compound, symmetry, functional, average volume per atom [Å^3/atom], measured
Mn2O(BO3), "P2_1/c, #14", r2SCAN+U, 10.3, -
Th2TlH4, "I4/mcm, #140", r2SCAN, 14.2, -
Sc2MgZr2, "P-3m1, #164", r2SCAN, 24.1, -
HfVIr, "Imma, #74", r2SCAN, 16.1, -
C8H10FN3O5, "P2_1, #4", r2SCAN+rVV10, 8.8, -
C20H16N6O8S2, "P-1, #2", r2SCAN+rVV10, 9.8, -
CrPdPt6, "P4/mmm, #123", r2SCAN, 15.0, -
Ca8Pt2Cu, Cm, r2SCAN, 30.5, -
SrIrGa6, "P4/mmm, #123", r2SCAN, 19.2, -
C9H9F3N4O4, "P-1, #2", r2SCAN+rVV10, 9.2, -
MnFe3S4, "P-43m, #215", r2SCAN, 19.9, -
Sr4MgGa2, "R-3m, #166", r2SCAN, 34.8, -
La3NiZn3, "Imm2, #44", r2SCAN, 24.4, -
YHf2Cu6, "P6/mmm, #191", r2SCAN, 15.7, -
ScMgCuGa, "F-43m, #216", r2SCAN, 16.9, -
Ca3Au4P2, "C2/m, #12", r2SCAN, 21.4, -
Rb2DyTmSe4, P2/m, r2SCAN+rVV10, 29.6, -
Er4OsBr4, "C2/c, #15", r2SCAN+rVV10, 27.2, -
La5GeS4, "I4/m, #87", r2SCAN+rVV10, 26.4, -
Rb3Ba2NpSe6, C2/m, r2SCAN+rVV10, 35.2, -
Ba6Sb2I3Br, "C2/m, #12", r2SCAN+rVV10, 42.3, -
ScCoCuAl, F-43m, r2SCAN, 14.3, -
Ti13Se24, "P-1, #2", r2SCAN, 22.1, -
Cu2Fe5(PO4)6, "P-1, #2", r2SCAN+U, 11.1, volume = 10.98 Å³/atom (diffraction)